Compound  Method  Lattice constant a [Å]  Lattice constant b [Å]  Lattice constant c [Å]  Cell angle α [degrees]  Cell angle β [degrees]  Cell angle γ [degrees]  lab value
weissbergite (TlSbS2)  AM05  6.177  6.443  11.748  102.41  96.58  105.50  a = 6.123, b = 6.293, c = 11.838 Å (on the paper's own axes)